First-principles data

When orthorhombic ordered In₀.₇₅Ga₀.₂₅Sb₀.₅P₀.₅ (No. 35) is calculated with r2SCAN, the volume per atom is 29 A^3/atom.
When hexagonal CaCdMg₁₀ (No. 191) is calculated with PBE, the volume per atom is 26 A^3/atom.
When orthorhombic Ni₅CuSb₂ (No. 38) is calculated with PBE, the volume per atom is 13 A^3/atom.
When orthorhombic BaCoSO (No. 63) ((100) biaxial strain, ε = -1%) is calculated with PBE, the volume per atom is 19 A^3/atom.
We ran PET-OMat-S+D3(BJ) (machine-learned potential) on LiCuS (P63/mmc) (+1% biaxial strain in the (0001) plane) and found that its volume per atom is 14 A^3/atom.
We ran vdW-DF-cx on 1T-titanium(IV) selenide (No. 164) ((0001) biaxial strain, ε = +0.5%) and found that its volume per atom is 22 A^3/atom. In experiments on unstrained TiSe2 (P-3m1), the volume is 21.60 Å³/atom (diffraction).
When tetragonal Ge₂Si (No. 119) ((001) biaxial strain, ε = -1%) is calculated with MACE-MPA-0 (machine-learned potential), the volume per atom is 22 A^3/atom.
We ran EAM (force field) on TiTaW2Co12 (Amm2) (-0.75% biaxial strain in the (001) plane) and found that its volume per atom is 12 A^3/atom.
When trigonal PbSi₅C₆ (No. 156) ((101̄0) biaxial strain, ε = +0.8%) is calculated with PBEsol, the volume per atom is 12 A^3/atom.
When InGaCl2Br2 (C2/m) (+2% biaxial strain in the (100) plane) is calculated with LDA, the volume per atom is 25 A^3/atom.
We ran r2SCAN on rhombohedral thallium bismuth disulfide (No. 166) (at a pressure of 2 GPa) and found that its volume per atom is 26 A^3/atom. Measurements on TlBiS2 (R-3m) at ambient pressure find a volume of 26.59 Å³/atom (295 K, diffraction).
We ran SevenNet-0 (machine-learned potential) on Co3In2 (P-3m1) (remark: not the ground state) and found that its volume per atom is 16 A^3/atom.
When TiTa2W3 (P2/m) is calculated with r2SCAN, the volume per atom is 17 A^3/atom.
When bcc elemental potassium is calculated with r2SCAN+D3(BJ), the volume per atom is 74 A^3/atom. In the lab, it shows a volume of 75.62 Å³/atom (diffraction).
We ran PET-OMat-S (machine-learned potential) on orthorhombic PdSn ((100) biaxial strain, ε = +2%) and found that its volume per atom is 20 A^3/atom. When unstrained PdSn (Pnma) is measured, the volume is 18.74 Å³/atom (diffraction).
When tetragonal ordered AlP₀.₅As₀.₅ (No. 115) (67% unlike-species pairs, P4̄m2 ordering) is calculated with GFN1-xTB (tight binding), the volume per atom is 21 A^3/atom.
When cubic tungsten monophosphide (No. 225) is calculated with PBEsol, the volume per atom is 15 A^3/atom. Measurements on WP (Pnma) find a volume of 14.39 Å³/atom (diffraction).
We ran PET-MAD-S 1.6 (machine-learned potential) on body-centered cubic elemental magnesium and found that its volume per atom is 23 A^3/atom. Measurements on Mg (P63/mmc) find a volume of 23.79 Å³/atom (diffraction).
We ran PBEsol on CuPt-type In₀.₅Ga₀.₅P and found that its volume per atom is 23 A^3/atom.
When hexagonal Zr₇Nb₂ (No. 187) is calculated with PET-MAD-S 1.6 (machine-learned potential), the volume per atom is 22 A^3/atom.
When tetragonal ordered Ca₀.₅Sr₀.₅TiO₃ (No. 123) (at a pressure of 1.5 GPa) is calculated with SevenNet-0 (machine-learned potential), the volume per atom is 12 A^3/atom.
When Cu2O (Pn-3m) (-1% uniaxial strain along [110]) is calculated with PBEsol, the volume per atom is 13 A^3/atom. As measured, unstrained Cu2O (Pn-3m) has a volume of 12.96 Å³/atom (diffraction).
When In4PAs2Sb (R3m) is calculated with GFN1-xTB (tight binding), the volume per atom is 29 A^3/atom.
When tetragonal Sr₂TiNbO₆ (No. 123) (uniaxial strain ∥ [001]: +1.2%) is calculated with PET-MAD-S 1.6 (machine-learned potential), the volume per atom is 13 A^3/atom.
We ran PBE on hexagonal Co₂PdNiP₂ (No. 189) and found that its volume per atom is 12 A^3/atom.
When Ca2HfZrO6 (P4/mmm) is calculated with LDA, the volume per atom is 13 A^3/atom.
When orthorhombic Ru₂RhCo (No. 25) is calculated with PBEsol, the volume per atom is 13 A^3/atom.
When cubic Fe₅Ni₃ (No. 229) is calculated with MACE-MPA-0 (machine-learned potential), the volume per atom is 12 A^3/atom.
When monoclinic EuCaMn₄P₄ (No. 10) ((001) biaxial strain, ε = -1.6%) is calculated with MACE-MPA-0 (machine-learned potential), the volume per atom is 17 A^3/atom.
We ran PBE on tetragonal calcium chromate(VI) (No. 141) ((001) biaxial strain, ε = +0.75%) and found that its volume per atom is 14 A^3/atom. As measured, unstrained CaCrO4 (I41/amd) has a volume of 13.89 Å³/atom (diffraction).
When tetragonal Ag₂HgSiTe₄ (No. 121) is calculated with LDA, the volume per atom is 29 A^3/atom.
We ran r2SCAN on orthorhombic ordered Hf₀.₅Ti₀.₅O₂ (No. 47) ((001) biaxial strain, ε = +1%) and found that its volume per atom is 12 A^3/atom.